Computed values

MACE-MPA-0 (machine-learned potential) run on ordered Cd0.5Zn0.5S0.25Se0.75 (Pm, #6) finished: bulk modulus B = 49 GPa
r2SCAN meta-GGA run on C14 YOs2 (P6_3/mmc, #194), (10-10)-oriented surface, slab thickness = 4.5 Å finished: work function Φ = 3.1 eV
DFT (PBEsol) run on calcium fluoride (Pnma, #62), (010)-oriented surface, slab thickness = 5.3 Å finished: ionization potential (IP) = 8.5 eV [measured: CaF2 (Fm-3m): ionisation energy = 11.96 eV (printed as work function, counted from valence band top)]
DFT (PBEsol) run on Cs2CuF6 (Fm-3m, #225), Rb_Cs defect, x_Rb = 25% finished: lattice parameter a = 8.755 angstrom, mean dopant-site bond length (CN = 12) = 3.080 angstrom, per-atom volume change ΔV/V_0 = -3.198 %
HSE06 hybrid DFT run on GeSb2Te4 (R3m), sheet, 2 layers (remark: doubtful) finished: electron affinity (EA) = 5.3 eV
HSE06 hybrid DFT run on NaCl-type thallium iodide, (001)-oriented surface, slab thickness = 7.1 Å finished: calculated energy gap = 3.5 eV [measured: bulk TlI (Cmcm): band gap = 2.87 eV (single crystal, 2 K, polarised reflectance)]
PET-OMat-S (machine-learned potential) run on tetragonal zircon bismuth vanadate (I4_1/amd, #141), (110)-oriented surface, slab thickness = 5.2 Å finished: surface energy = 0.4 J m-2
DFT-LDA run on zinc-blende Si0.5Ge0.5, (110)-oriented surface, film thickness: 7.9 Å, termination: H finished: calculated energy gap = 1.1 eV [measured: Si0.5Ge0.5 (alloy, amorphous): optical gap = 1.45 eV (film, hydrogenated a-Si,Ge:H, about 50 at.% Ge, glow discharge, Tauc plot)]